First-principles data

M'-YTaO₄; r²SCAN; electron band mass 1.74 mₑ
Cs1 K1 O1 (space group No. 216); r²SCAN; electron band mass 0.38 mₑ
ZnGaAlO4 (space group Imma), -0.5% biaxial strain in the (001) plane; GGA-PBEsol; electron band mass 0.29 mₑ
Ag1 Li1 O6 Ta2 (space group No. 65), lattice fixed to that of NaLiTa₂O₆; r²SCAN; electron band mass 0.44 mₑ
Hf1 O6 Sr2 Ti1 (space group No. 87), +2% [110] uniaxial strain; GGA-PBE (remark: doubtful); electron band mass 0.82 mₑ
Ca1 F4 Pb1 (space group No. 129); rev-vdW-DF2; electron band mass 0.66 mₑ
ilmenite NaSbO₃ (space group No. 148), biaxially strained by +1% in the (0001) plane; GGA-PBEsol; electron band mass 0.38 mₑ
cubic NaTaO₃ (space group No. 221); GGA-PBEsol (remark: doubtful); electron band mass 0.39 mₑ
PbCdPF (space group P4/nmm); LDA; electron band mass 0.24 mₑ
thortveitite-type In₂Ge₂O₇ (space group No. 12), +1.8% shear deformation between [100] and [010]; GGA-PBE; electron band mass 0.24 mₑ
La1 Na1 O6 Zr2 (space group No. 121); r²SCAN (remark: doubtful); electron band mass 1.31 mₑ
LiAgIn2Te4 (space group I-4); WC; electron band mass 0.10 mₑ
Bi1 Br1 Se1 (space group No. 62), lattice fixed to that of BiSeI; LDA; electron band mass 0.29 mₑ
ordered Mg₀.₂₅Zn₀.₇₅O (space group No. 156), biaxially strained by +2.4% in the (0001) plane; r²SCAN; electron band mass 0.24 mₑ
alpha-Si₃N₄, -3% biaxial strain in (0001), no Poisson relaxation; GGA-PBE; electron band mass 0.69 mₑ [measured: Si3N4 (amorphous): electron mass = 0.5 m_e (film, approximate value)]
CdI2-type HfS₂, -1% [1-100] uniaxial strain; PBE+D3(BJ) (remark: doubtful); electron band mass 0.52 mₑ
Cs2PbO3 (space group Cmc21), at 2 GPa; PBEsol+D3; electron band mass 0.47 mₑ
wurtzite ZnS; GGA-PBE; electron band mass 0.17 mₑ [measured: electron mass = 0.28 m_e (experimental value quoted from Madelung's 1992 compilation)]
Bi1 Li2 Nb1 O6 (space group No. 146); GGA-PBEsol; electron band mass 0.62 mₑ
Ba1 O6 Pb1 Zr2 (space group No. 38), external pressure of 12 GPa; r²SCAN; electron band mass 0.61 mₑ
Al1 Ga1 P1 Sb1 (space group No. 119); GGA-PBEsol; electron band mass 0.08 mₑ
Al1 Bi2 O6 Sc1 (space group No. 123); revPBE; electron band mass 0.17 mₑ
ordered Sc₀.₅Al₀.₅N (space group No. 156), lattice fixed to that of InAlN₂; GGA-PBE; electron band mass 1.34 mₑ
Cd1 O4 Sn3 (space group No. 99), lattice fixed to that of MgSn₃O₄; LDA (remark: doubtful: the gap is so narrow that the bands may be inverted); electron band mass 0.83 mₑ
Al2 As3 Ga2 P1 (space group No. 8), +2% [100] uniaxial strain; GGA-PBEsol; electron band mass 0.08 mₑ
Hf1 S1 Se1, sheet; GGA-PBEsol; electron band mass 0.34 mₑ
cubic perovskite BaTiO₃; rev-vdW-DF2; electron band mass 0.56 mₑ [measured: BaTiO3 (P4mm): electron mass = 6.5 m_e]
Al1 B1 N2 (space group No. 115), biaxially strained by +2% in the (110) plane; RPBE+D3 (remark: doubtful); electron band mass 0.41 mₑ
Sc2InAl2N5 (space group C2/m); GGA-PBE; electron band mass 0.54 mₑ
Ge1 N2 O1 Si1 (space group No. 8), biaxially strained by -1.5% in the (001) plane; GLLB-SC; electron band mass 0.46 mₑ
Ba1 Hf1 O9 Si3 (space group No. 188), biaxially strained by -0.8% in the (0001) plane; GGA-PBEsol; electron band mass 0.52 mₑ
Cu1 O3 Ta1 (space group No. 167); PW91; electron band mass 0.56 mₑ